When CaCo2As2 (I4/mmm) is measured, the ordered moment is 0.37 μB (for Co, 10 K, saturation magnetisation). PBE predicts that CaCo2As2 (space group #139) has a density of states within about 0.4 eV of the Fermi energy of 0.662 states/eV per atom and a maximum atom-resolved spin moment of 0.689 Bohr magnetons. PBEsol predicts that a copper dopant on a nickel site in NiSi2 (space group #225) (12.5% Cu) has a density of states within about 0.4 eV of the Fermi energy of 0.304 states/eV per atom. r2SCAN gives ZrPtSiGe (space group #25) a density of states within about 0.4 eV of the Fermi energy of 0.452 states/eV per atom. PBE gives TaWMo2Se8 (space group #156) a density of states within about 0.4 eV of the Fermi energy of 0.200 states/eV per atom. PBEsol predicts that a germanium dopant on a silicon site (next to 2 Mo, 4 Pt and 2 Si) in MoPt2Si3 (space group #26) (1 in 12) has a density of states within about 0.4 eV of the Fermi energy of 0.221 states/eV per atom. PBEsol predicts that SrLaI4 (space group #15) (remark: doubtful) has a density of states within about 0.4 eV of the Fermi energy of 0.255 states/eV per atom. LDA gives a neutral Ta-on-Nb antisite in VTaNbC3 (space group P3m1) (24-atom cell) a density of states within about 0.4 eV of the Fermi energy of 0.405 states/eV per atom. r2SCAN+rVV10 predicts that a zirconium dopant on a hafnium site (next to 2 C and 4 N) in Hf4CN3 (space group #65) (25% Zr) has a density of states within about 0.4 eV of the Fermi energy of 0.252 states/eV per atom. PBE predicts that a neutral tungsten-on-aluminum antisite defect (site 4 of 5) in ordered W0.5Mo0.5Al5 (space group #149) (36-atom cell) has a density of states within about 0.4 eV of the Fermi energy of 0.291 states/eV per atom. rVV10 gives a boron dopant on a nitrogen site in rock salt ZrN (space group #225) (1 in 16) a density of states within about 0.4 eV of the Fermi energy of 0.336 states/eV per atom. PBE gives an iridium dopant on a rhodium site in B2 YRh (space group #221) (6.25% Ir) (remark: doubtful: the k-mesh, or the interpolation on it, may be too coarse) a density of states within about 0.4 eV of the Fermi energy of 0.445 states/eV per atom. PBE gives a neutral carbon interstitial defect in TiWAl6 (space group #123) (32-atom cell) a density of states within about 0.4 eV of the Fermi energy of 0.335 states/eV per atom. PBE predicts that a zirconium dopant on a niobium site in HfTaNbC3 (space group #156) (1 in 4) has a density of states within about 0.4 eV of the Fermi energy of 0.283 states/eV per atom. LAK gives Zr3TaC4 (space group #221) a density of states within about 0.4 eV of the Fermi energy of 0.181 states/eV per atom. LDA gives a platinum dopant on a copper site in MgCuAs (space group #129) (1 in 8) (remark: doubtful) a density of states within about 0.4 eV of the Fermi energy of 0.170 states/eV per atom. r2SCAN predicts that a neutral missing nitrogen atom (site 5 of 7) in W6MoN7 (space group #8) (42-atom cell) has a density of states within about 0.4 eV of the Fermi energy of 0.436 states/eV per atom. LAK predicts that a neutral silicon-on-carbon antisite defect (next to 4 V) in VSiC2 (space group #156) (32-atom cell) (remark: doubtful: the average over energy may be far from the value at the Fermi level itself, and can even change the other way) has a density of states within about 0.4 eV of the Fermi energy of 0.351 states/eV per atom. PBE predicts that a neutral tantalum-on-niobium antisite defect in HfTa2NbC4 (space group #65) (32-atom cell) has a density of states within about 0.4 eV of the Fermi energy of 0.304 states/eV per atom. rev-vdW-DF2 predicts that a scandium dopant on a tin site in TaSn2Se6 (space group #164) (1 in 8) has a density of states within about 0.4 eV of the Fermi energy of 0.328 states/eV per atom. WC gives a neutral germanium-on-palladium antisite defect (site 5 of 5) in PtPd5GeSi2 (space group #1) (27-atom cell) a density of states within about 0.4 eV of the Fermi energy of 0.253 states/eV per atom. PBEsol predicts that Nb substituting for W in WMoN2 (space group Pmm2) (1 in 8) has a density of states within about 0.4 eV of the Fermi energy of 0.521 states/eV per atom. rSCAN predicts that Pt (remark: doubtful) has a density of states within about 0.4 eV of the Fermi energy of 1.513 states/eV per atom. PBE+D3 predicts that Ga4As3N (space group #215) (remark: doubtful) has a density of states within about 0.4 eV of the Fermi energy of 0.103 states/eV per atom. WC predicts that a tungsten dopant on a lithium site in LiNiZn2 (space group #225) (25% W) has a density of states within about 0.4 eV of the Fermi energy of 0.438 states/eV per atom. PBEsol gives Ag3In (space group #164) a density of states within about 0.4 eV of the Fermi energy of 0.281 states/eV per atom. PBEsol gives a neutral missing hydrogen atom in ordered Zr0.5Ti0.5H (space group #47) (32-atom cell) a density of states within about 0.4 eV of the Fermi energy of 0.644 states/eV per atom. r2SCAN predicts that a silicon dopant on a carbon site (next to 4 Nb and 2 Ta) in Ta3Nb3C2N4 (space group #8) (16.7% Si) has a density of states within about 0.4 eV of the Fermi energy of 0.343 states/eV per atom. TPSS predicts that 1T-TiTe2 (space group #164) has a density of states within about 0.4 eV of the Fermi energy of 0.477 states/eV per atom. PBE gives Ga2NAs (space group #156) a density of states within about 0.4 eV of the Fermi energy of 0.140 states/eV per atom. PBE+D3(BJ) gives WMo3SeTe7 (space group #6) a density of states within about 0.4 eV of the Fermi energy of 0.348 states/eV per atom. When TiFeO3 (R-3) is measured, the ordered moment is 4 μB (ilmenite, for Fe). r2SCAN predicts that ilmenite TiFeO3 has a density of states within about 0.4 eV of the Fermi energy of 0.249 states/eV per atom, a degree of spin polarisation around EF of -98.80 % and a maximum atom-resolved spin moment of 3.713 Bohr magnetons. rev-vdW-DF2 predicts that a neutral missing molybdenum atom in TaMoSSe3 (space group #156) (24-atom cell) has a density of states within about 0.4 eV of the Fermi energy of 0.684 states/eV per atom.